Task: estimate the DFT-HSE06 result for Fe7Co (space group I4/mmm).
Answer: net spin moment 2.6 μB/atom

Task: estimate the DFT-r2SCAN result for NaCuZrSe3 (space group Cmcm) (remark: doubtful).
Answer: electron effective mass 0.48 mₑ

Q: What does DFT-HSE06 give for Hf4ZnGaN2 (space group P-6m2)?
A: The N(E) within ~0.2 eV of EF is 0.233 states/eV per atom.

Q: What does DFT-HSE06 give for AuPbBi (space group F-43m) (remark: doubtful: it includes the strain energy of another functional's geometry)?
A: The formation energy per atom is -0.1 eV/atom.

Q: What does PBEsol+DMFT give for V4N (space group Pm-3m)?
A: The calculated bandgap is 0.0 eV.

Task: estimate the DFT-PBEsol result for VRu3 (space group Pm-3m).
Answer: elastic constant C44 200.3 GPa, polycrystalline Poisson's ratio ν (Hill average) 0.288, longitudinal sound speed in the polycrystalline material 6.789 km s⁻¹, vt (polycrystal) 3.706 km s⁻¹ and ΘD (elastic) 519.8 K

Task: estimate the DFT-PBEsol result for V4CrMn (space group P4/mmm) (+1.2% (100) biaxial strain).
Answer: mean atomic volume 12 Å³/atom

Q: What does DFT-PBEsol give for Ag7Cu3 (space group C2/m) (at 4 GPa)?
A: The calculated bandgap is 0.0 eV.

Q: What does PET-OMat-S (machine-learned potential) give for barium iron molybdate (Ba2FeMoO6) (space group P4/mmm)?
A: The mean atomic volume is 14 Å³/atom.
When Ba2FeMoO6 (Fm-3m) is measured, the volume is 13.13 Å³/atom (diffraction).

Task: estimate the DFT-HSE06 result for SrCa4MgO6 (space group C2/m).
Answer: formation energy per atom -2.9 eV/atom

Task: estimate the DFT-HSE06 result for Ta4Rh4As3P (space group Pm).
Answer: mean atomic volume 15 Å³/atom

Q: What does PBEsol+SOC give for Ni7Ge (space group P-6m2)?
A: The net spin moment is 0.3 μB/atom.

Q: What does DFT-r2SCAN give for Sr2MgNbO6 (space group C2/m) (ε_biax = +3% in the (001) plane, all other strains zero)?
A: The mean NN distance is 2.146 Å, the min. Nb–1NN distance is 1.995 Å and the maximum first-shell bond length around niobium is 1.995 Å.

Task: estimate the SevenNet-l3i5 (machine-learned potential) result for Ga3AlNSb3 (space group R3m).
Answer: formation energy per atom 0.0 eV/atom

Task: estimate the r²SCAN0 result for Zn5In2Se8 (space group I-4m2).
Answer: calculated bandgap 2.9 eV

Task: estimate the DFT-HSE06 result for scandium dioxide (ScO2) (space group C2/m).
Answer: calculated bandgap 5.2 eV